DFT results

1. AsSeCl (space group C2/m), at 3 GPa: PET-MAD-S 1.6+D3(BJ) (machine-learned potential) volume 22.3 Å3/atom
2. Ra2SrBr6 (space group P-62m): PET-MAD-S 1.6 (machine-learned potential) volume 34.2 Å3/atom
3. SrCoGa (space group P4/nmm): HSE06 volume 23.3 Å3/atom
4. NiAuIn2 (space group P4/mmm), at 10 GPa: HSE06 (remark: doubtful: it relaxed to a cell whose proportions differ from the given one's by over 8%) volume 16.2 Å3/atom
5. CdP2 (cadmium diphosphide) (space group I4_122): LDA volume 20.9 Å3/atom [measured: CdP2 (Pna21): volume = 23.07 Å³/atom (diffraction)]
6. V5Si (space group Cmmm): r2SCAN volume 13.0 Å3/atom
7. Ga2Al2BP5 (space group R3m): HSE06 volume 18.7 Å3/atom
8. Ga7P5Sb2 (space group R3m): GFN1-xTB (tight binding) volume 24.2 Å3/atom
9. TaMo2 (space group P4/mmm): r²SCAN+SOC volume 16.3 Å3/atom
10. B1 scandium monoselenide, (001) plane strained biaxially by +2%: LAK volume 21.8 Å3/atom [measured: unstrained ScSe (Fm-3m): volume = 20.09 Å³/atom (diffraction)]
11. ZrCu5Sb (space group P4/mmm): PET-MAD-S 1.6 (machine-learned potential) (remark: doubtful: it relaxed to a cell whose proportions differ from the given one's by over 8%) volume 16.1 Å3/atom
12. MgZr3 (space group Pmm2): rev-vdW-DF2 volume 22.4 Å3/atom
13. LiHfPtGa (space group F-43m): PBEsol volume 15.1 Å3/atom
14. ordered Ge0.8Si0.2 (space group R3m): HSE06 volume 22.3 Å3/atom
15. MgZnO2 (space group P-4m2), -3% biaxial strain in the (001) plane: PET-OMat-S (machine-learned potential) volume 12.1 Å3/atom
16. Ti3Ag (space group P4/mmm): rMS-RPBEl volume 17.3 Å3/atom [measured: volume = 17.31 Å³/atom (diffraction)]
17. PtNi3S6 (space group R3): r2SCAN volume 15.5 Å3/atom
18. Al4N3P (space group Pm), (001) plane strained biaxially by +1.5%: LDA volume 12.4 Å3/atom
19. GaAl3PAs3 (space group Cm), -1.5% biaxial strain in the (010) plane: vdW-DF2 volume 24.1 Å3/atom
20. SrMgAuGe2 (space group I-4m2): r2SCAN volume 21.7 Å3/atom
21. Tl2O (dithallium oxide) (space group P-3m1): r²SCAN+rVV10 volume 22.9 Å3/atom [measured: Tl2O (R-3m): volume = 22.51 Å³/atom (diffraction)]
22. Sc2MnOs2Sn (space group P-3m1): PBEsol volume 16.3 Å3/atom
23. BaWAs3 (space group C2/m), at 4.5 GPa: HSE06 volume 26.2 Å3/atom
24. ZrVCSi (space group P-3m1): optB88-vdW volume 13.9 Å3/atom